formula & symmetry & system & theory & remark & result & expt. \\
\hline
TiMoN$_2$ & #25 & - & GGA-PBEsol & - & energy of formation -1.30 eV/atom & - \\
ScIn$_2$P$_2$Bi & #187 & - & PBE+D3(BJ) & - & density of states within about 0.2 eV of the Fermi level 0.600 states/eV per atom & - \\
KLaZr$_2$O$_6$ & #38 & - & SevenNet-l3i5 (machine-learned potential) & - & energy of formation -3.14 eV/atom & - \\
indium oxybromide & #59 & ε_[010] = +1.5%, uniaxial & HSE06@PBE & - & theoretical band gap 2.98 eV & - \\
calcite-type manganese carbonate & - & (0001)-plane biaxial strain: -1% & GGA-PBE & - & largest spin moment on one atom 4.487 μB; energy relative to the unstrained cell 1.577 meV/atom; mean in-plane stress, positive in tension -2.120 GPa & unstrained MnCO3 (calcite, R-3c): ordered moment 5 μB (for Mn) \\
In$_5$GaSe$_5$S & #156 & ε_[1$\bar{1}$00] = +3%, uniaxial & PBEsol+D3 & - & volume 26.9 Å³/atom & - \\
LaMg & #221 & lattice fixed to that of LaHg & revPBE & - & density of states within about 0.2 eV of the Fermi level 0.937 states/eV per atom; mean Fermi velocity 3.910 10⁵ m/s & - \\
tetragonal perovskite strontium zirconate & - & - & HSE & - & theoretical band gap 5.18 eV & - \\
Mg$_2$CdSn$_2$S$_5$ & #139 & - & vdW-DF-cx & - & energy of formation -1.01 eV/atom & - \\
InAlN$_2$ & #156 & (0001)-plane biaxial strain: +0.75% & DFT-LDA & - & energy relative to the unstrained cell 1.370 meV/atom; mean in-plane stress, positive in tension 2.443 GPa & - \\
BaV$_2$Sb$_2$O$_7$ & #155 & - & PBE+U & - & net moment 0.00 μB/atom & - \\
HfZr2NbO8 & P-4m2 & +3% uniaxial strain along [100], other dimensions held & GGA-PBEsol & - & theoretical band gap 0.00 eV & - \\
GeSi5N8 & R-3m & - & r²SCAN & - & theoretical band gap 2.87 eV & - \\
SrLi$_2$Ga & #166 & - & PET-OMat-S (machine-learned potential) & - & lowest optical phonon at the zone centre (negative if imaginary) 77.11 cm⁻¹ & - \\
cobalt aluminide & #187 & - & PET-OMat-S (machine-learned potential) & - & volume 12.3 Å³/atom & - \\
VZrSSe$_3$ & #156 & - & PBE+D3(BJ) & - & net moment 0.17 μB/atom & - \\
Li$_2$HgGa$_2$As & #156 & lattice fixed to that of Li$_2$InGa$_2$As & GGA-PBEsol & - & density of states within about 0.2 eV of the Fermi level 0.245 states/eV per atom & - \\
RhCo & #156 & - & MACE-MPA-0 (machine-learned potential) & - & bulk modulus 231 GPa & - \\
B2 ruthenium aluminide & #221 & - & r²SCAN & without LO-TO splitting & top optical phonon 324 cm-1 & - \\
Ti$_2$CrB$_2$ & #127 & - & PET-OMat-S (machine-learned potential) & - & shear modulus (Hill average) 165.0 GPa; Young's modulus (Hill average) 394.3 GPa; elastic constant C11 429.2 GPa; elastic constant C12 114.7 GPa; elastic constant C13 115.0 GPa; elastic constant C33 391.6 GPa & - \\
MoWCr$_2$N$_2$ & #99 & - & PET-OMat-S (machine-learned potential) & without LO-TO splitting & top optical phonon 558 cm-1 & - \\
Ag$_3$Cu$_3$Sn$_2$ & #187 & ε_[1$\bar{1}$00] = -2.4%, uniaxial & MACE-MPA-0 (machine-learned potential) & - & energy relative to the unstrained cell 1.648 meV/atom; uniaxial stress, positive in tension -1.319 GPa & - \\
6H-silicon carbide & - & initially P63mc, polymorph 2 & PET-OMAD-S (machine-learned potential) & - & energy relative to the P63mc (form 1) structure -0.32 meV/atom & - \\
rock salt barium selenide & - & - & rev-vdW-DF2 & - & theoretical band gap 1.85 eV & band gap 3.58 eV \\